First-principles data

Q: What does PBE give for CoHfGe2Si2 (R3m, no. 160)?
A: The volume per atom is 16.4 Å^3/atom.

Q: What does PBEsol give for ordered In0.25Al0.75N (P3m1, no. 156) (under biaxial strain of +2% in the (0001) plane)?
A: The volume per atom is 12.0 Å^3/atom.

Q: What does CHGNet 0.3.0 (machine-learned potential) give for barium titanium oxide (Pm, no. 6)?
A: The volume per atom is 13.6 Å^3/atom.
Experiment gives BaTiO3 (R3m) a volume of 12.84 Å³/atom (diffraction).

Task: estimate the PBEsol result for Sn3As5 (R3m, no. 160) (P = 1 GPa).
Answer: volume per atom 22.7 Å^3/atom

Q: What does r2SCAN give for titanium disilicide (Fm-3m, no. 225)?
A: The volume per atom is 17.3 Å^3/atom.
In the lab, TiSi2 (Fddd) shows a volume of 14.14 Å³/atom (diffraction).

Task: estimate the PBE+D3(BJ) result for lithium tellurite (Cmm2, no. 35).
Answer: volume per atom 13.7 Å^3/atom
Experiment gives Li2TeO3 (C2/m) a volume of 27.53 Å³/atom (diffraction).

Task: estimate the MACE-MPA-0 (machine-learned potential) result for ordered Mg0.8Cd0.2Te (R3m, no. 160).
Answer: volume per atom 34.8 Å^3/atom

Q: What does PBE give for KTaO3 (Pm-3m)?
A: The volume per atom is 13.1 Å^3/atom.
In the lab, KTaO3 (Pm-3m) shows a volume of 12.69 Å³/atom (298 K, diffraction).

Task: estimate the SevenNet-0 (machine-learned potential) result for Ti3NbO8 (C222, no. 21).
Answer: volume per atom 12.2 Å^3/atom

Task: estimate the PET-MAD-S 1.6 (machine-learned potential) result for ordered AlP0.8As0.2 (Imm2, no. 44).
Answer: volume per atom 21.0 Å^3/atom

Task: estimate the PBE result for ordered Ga0.5Al0.5P (R3m, no. 160) (under biaxial strain of +2% in the (11-20) plane).
Answer: volume per atom 21.5 Å^3/atom

Task: estimate the PBE result for Zr2Hf5N7 (C2/m, no. 12).
Answer: volume per atom 11.9 Å^3/atom

Task: estimate the MACE-MPA-0 (machine-learned potential) result for ordered Hf0.25Ti0.75Ge0.5Si1.5 (P2, no. 3) (under biaxial strain of +1.5% in the (001) plane).
Answer: volume per atom 15.5 Å^3/atom

Task: estimate the PBE result for monoclinic disodium carbonate (under biaxial strain of +2% in the (010) plane).
Answer: volume per atom 12.3 Å^3/atom
When unstrained Na2CO3 (C2/m) is measured, the volume is 11.39 Å³/atom (110 K, diffraction).

Task: estimate the PBE result for ScGdF6 (P-3m1, no. 164).
Answer: volume per atom 14.2 Å^3/atom

Q: What does PET-OMat-S (machine-learned potential) give for tetragonal strontium tin oxide (under uniaxial strain of +1.5% in the [001] direction)?
A: The volume per atom is 13.8 Å^3/atom.
As measured, unstrained SrSnO3 (Pnma) has a volume of 13.13 Å³/atom (diffraction).

Task: estimate the PBEsol result for Co2Mn (P-3m1, no. 164) (under uniaxial strain of +2% in the [1-100] direction).
Answer: volume per atom 10.2 Å^3/atom

Q: What does r2SCAN give for HfZr2GeO8 (Cm, no. 8)?
A: The volume per atom is 13.8 Å^3/atom.

Task: estimate the PBE result for InAlN2 (P3m1) (-2% biaxial strain in the (0001) plane).
Answer: volume per atom 12.9 Å^3/atom

Task: estimate the PBEsol result for MoW2Si6 (C222, no. 21) (P = 10 GPa).
Answer: volume per atom 12.8 Å^3/atom

Q: What does PBEsol+U give for PbBi2NiO6 (R3, no. 146)?
A: The volume per atom is 13.8 Å^3/atom.

Q: What does PBE give for SnZr3Hf4 (Pmm2, no. 25) (under uniaxial strain of -0.5% in the [010] direction)?
A: The volume per atom is 22.7 Å^3/atom.

Task: estimate the PBE result for cubic perovskite lanthanum titanium trioxide.
Answer: volume per atom 12.4 Å^3/atom
As measured, it has a volume of 12.05 Å³/atom (diffraction).

Q: What does LDA give for Al2GaP3 (P3m1, no. 156) (under biaxial strain of -1.6% in the (0001) plane)?
A: The volume per atom is 19.4 Å^3/atom.